Computed values

CsNb3O6 (R-3) was studied in DFT-r2SCAN, where its shear modulus equals 38 GPa and its Young's modulus (Y) equals 97 GPa.

Within r2SCAN+rVV10, 2H-CrS2 is found to have a crystallographic density D_x of 3.79 g/cm3, a formation energy with respect to competing phases of 177 meV atom⁻¹ and an E_coh per atom of 4.01 eV per atom.

Ni2BeSi (Fm-3m) (temperature: 1600) was studied in PET-MAD, by classical dynamics, where its mean linear thermal expansion coefficient from 300 to 1600 K by molecular dynamics with a universal interatomic potential equals 17.3 10⁻⁶/K.

Within RPA on RPBE's orbitals, for r2SCAN's lowest face, AlSbO4 (Cmmm) is found to have a surface energy in the random phase approximation of 0.82 J m-2.

K3Er2RhS6 (C2/m) was studied in DFT-r2SCAN (remark: 4f moments left out), where its magnetic moment equals 0.00 Bohr magnetons per atom.

Within DFT-r2SCAN, Tc3Ge (P6_3/mmc) is found to have a volume per atom of 14.2 A^3/atom.

ScTa3C4 (R-3m) was studied in DFT-PBEsol, where its magnetic moment equals 0.00 Bohr magnetons per atom.

The (001) surface of MgPt2Al2 (I4/mmm) was studied in DFT-PBEsol, where its specific surface energy equals 1.49 J m-2.

SiC (Pmc2_1) (element: Cu) was studied in the filling of voids (a learned potential's choice of filling), where its copper atoms accommodated per host formula unit equals 0.050.

Within DFT-r2SCAN, SrBe2SiO5 (P31c) is found to have a formation energy of -2.97 eV per atom.

KBa3BiTe2 (Cc) was studied in DFT-r2SCAN, where its shear modulus equals 15 GPa and its Young's modulus (Y) equals 38 GPa.

double perovskite La2CoTiO6 was studied in r2SCAN+U, where its shear modulus equals 74 GPa and its Young's modulus (Y) equals 194 GPa.

chalcopyrite MgSnAs2 (I-42d) was studied in HSE06+D3, where its formation energy equals -0.35 eV per atom.

The (0001) surface of Cr2GeC MAX phase (P63/mmc) was studied in DFT-PBEsol, where its work function Φ equals 4.99 eV.

Li3TlF6 (P21/c) was studied in r2SCAN+rVV10, averaged at 300 K, where its average effective mass of holes equals 5.04 mₑ.

pyrite-type PtAs2 was studied in DFT-r2SCAN, where its formation energy equals -0.60 eV per atom. In the lab, PtAs2 (Pa-3) shows a formation enthalpy of -175.7 kJ/mol (powder, 298 K, torsion effusion decomposition pressures).

Ta2W2Co2PbSn (Cmcm) was studied in DFT-r2SCAN, where its calculated energy band gap equals 0.00 eV.

a Bi2Mg4O9(0001) slab (P-3c1) was studied in G0W0@r2SCAN, with the vacuum from r2SCAN, where its quasiparticle ionisation energy (IE) from G_0W_0 equals 7.21 eV and its EA (G0W0) equals 3.88 eV.

Within DFT-r2SCAN, Si3O4 (C2) is found to have a crystallographic density D_x of 2.61 g/cm3, a formation energy with respect to competing phases of 216 meV atom⁻¹ and an E_coh per atom of 5.97 eV per atom.

Within DFT-r2SCAN, a Mg2ThS4(1 1 1) slab (Pnma) is found to have a specific surface energy of 0.68 J m-2.

Ca3SbN (P6_3/mmc) (spin polarisation off) was studied in DFT-r2SCAN, where its crystallographic density D_x equals 3.64 g/cm3 and its E_coh per atom equals 3.99 eV per atom.

Within HSE06+D3, SiAsS (P222_1) is found to have a calculated lowest direct bandgap of 2.92 eV, a calculated band gap including spin-orbit coupling of 2.73 eV, a crystallographic density D_x of 3.48 g/cm3 and a formation energy with respect to competing phases of 5 meV atom⁻¹.

Within DFT-r2SCAN, Bi2MgSe4 (Imma) is found to have a shear modulus of 27 GPa and a Young's modulus (Y) of 67 GPa.

beta-Al2TiO5 was studied in DFT-HSE06, where its magnetic moment equals 0.00 Bohr magnetons per atom.